Simulation summary

- NbSeTe in P-6m2, P-6m2 order with 35% unlike pairs: LDA (remark: doubtful) DOS near E_F (about ±0.4 eV) 0.808 states/eV per atom
- ZnSiN2 in R-3m, -3% biaxial strain in the (0001) plane: PBE static k value 43.9
- TiVCd in I4mm: PBEsol density 7.194 g/cc, mean NN distance 2.712 Å, length of lattice vector a 2.712 Å, c-axis lattice parameter 13.26 Å, mean distance d_avg of the 12 nearest atoms from the Ti site 2.845 Å
- ordered Mg0.25Cd0.75Te in Cm, No. 8, -1.2% biaxial strain in the (010) plane: PBEsol volume 33.4 Å³/atom
- GeSi2 in C2/m, -3% uniaxial strain along [100]: PBE length of lattice vector a 14.18 Å, unit cell dimension b 3.938 Å, c-axis lattice parameter 9.460 Å, density 3.370 g/cc, mean NN distance 2.375 Å, min. Si–1NN distance 2.349 Å
- PbCdSSe in R3m, No. 160, +2% uniaxial strain along [0001]: PBEsol volume 24.0 Å³/atom
- Cu2PbTiSe4 in I-4, No. 82: PBE directionally averaged hole effective mass (harmonic mean) 0.569 m_e
- V2SSe3 in P3m1: PBE+D3(BJ) volume 18.5 Å³/atom
- BaZnCO3F2 in P63/m, No. 176, +3% biaxial strain in the (10-10) plane: PBEsol c-axis lattice parameter 10.07 Å, density 4.856 g/cc, mean NN distance 1.747 Å, min. Zn–1NN distance 2.006 Å, longest Zn–neighbour distance in the first coordination sphere 2.032 Å, ε_zz (z normal to the (10-10) plane) -2.099 % [measured: unstrained BaZnCO3F2 (P63/m): a = 4.852, c = 9.854 Å (diffraction)]
- CdZn5S6 in P3m1, +3% biaxial strain in the (0001) plane: PBE conduction-band effective mass 0.15 m_e
- Cu2LiScF6 in Fm-3m, at 6 GPa: PBE volume 11.4 Å³/atom
- ordered PtS0.5Se1.5, two-dimensional crystal, -1% biaxial strain in its plane: PET-OMAD-S (machine-learned potential) strain energy per atom 1.884 meV/atom, mean normal membrane stress (tension positive) -0.789 N/m